Simulation summary

When trigonal In2AlAs3 (P3m1) (-1.2% uniaxial strain along [11-20]) is calculated with PBE, the E_strain is 0.872 meV per atom and the applied uniaxial stress (σ > 0 for tension) is -0.888 GPa.
When cubic vanadium hemicarbide (V2C) (Fd-3m) is calculated with SevenNet-0 (machine-learned potential), the Voigt–Reuss–Hill shear modulus is 74.38 GPa, the Hill-averaged Young's modulus is 199.8 GPa, the elastic stiffness constant C11 is 287.8 GPa, the elastic stiffness constant C12 is 174.1 GPa and the elastic stiffness constant C44 is 89.04 GPa.
We ran PBE+U on rhombohedral EuCu3Al7 (R-3c) and found that its largest local magnetic moment (spin contribution) is 6.710 μ_B.
We ran PBE on monoclinic ordered CdS0.25Se0.375Te0.375 (Pm) and found that its formation energy per atom is -0.54 eV per atom.
When Cd2Zr2P3Cl3 (C2/m) (+3% uniaxial strain along [001]) is calculated with PBE+D3(BJ), the E_strain is 4.549 meV per atom and the applied uniaxial stress (σ > 0 for tension) is 2.204 GPa.
When InGa4AlN6 (Cm) is calculated with PET-OMat-S (machine-learned potential), the lowest optical-branch frequency at the BZ center (negative for an imaginary mode) is 93.95 cm⁻¹.
When monoclinic ordered W0.75Mo0.25Ge0.25Si1.75 (Cm) (+2.4% biaxial strain in the (001) plane) is calculated with r2SCAN+rVV10, the density of electronic states g(E) within roughly 0.4 eV on either side of the Fermi level is 0.131 states/eV per atom.
We ran PBE on orthorhombic titania (TiO2) (Pnma) (remark: without LO-TO splitting) and found that its highest phonon wavenumber at q = 0 (without LO–TO splitting) is 982 cm⁻¹. Experimentally, TiO2 (rutile, P42/mnm) has a highest zone-centre phonon of 826 cm⁻¹ (Raman).
When trigonal TiSnS4 (P3m1) (-2.25% uniaxial strain along [11-20]) is calculated with GW (G₀W₀@PBE), the theoretical Eg (direct) is 1.433 eV.
When rhombohedral Cs6OBr4 (R-3c) (-2.25% biaxial strain in the (10-10) plane, other dimensions held) is calculated with PBEsol, the average nearest-neighbor distance ⟨dNN⟩ is 3.094 Å, the minimum distance from Cs to its nearest neighbors is 2.826 Å and the maximum first-shell Cs–neighbour separation r_max is 2.844 Å.
We ran PBEsol on rhombohedral Au4InBi (R3) (+3% uniaxial strain along [0001], other dimensions held) and found that its theoretical band gap Eg is 0.00 eV.
When cubic PtZnSi (F-43m) is calculated with PBEsol, the theoretical band gap Eg is 0.00 eV.